Computed values

HfGe2SiO8 (Pmmn) by r²SCAN -> hole mass (harmonic mean over directions) 1.538 m_e, median energy of the optical transitions 11.12 eV
BiNS2F6 (Cmmm) by PBEsol+D3 (remark: doubtful) -> hole mass (harmonic mean over directions) 5.087 m_e
orthorhombic caesium lead bromide, (010) biaxial strain, ε = -0.5% by PBEsol -> hole mass (harmonic mean over directions) 1.372 m_e, energy relative to the unstrained cell 0.162 meV/atom, mean in-plane stress, positive in tension -0.116 GPa; vs experimental value: unstrained CsPbBr3 (Pnma): hole mass 0.26 m_e (angle-resolved photoelectron spectroscopy)
BaTeCl (C2/m, no. 12) by r²SCAN -> hole mass (harmonic mean over directions) 1.149 m_e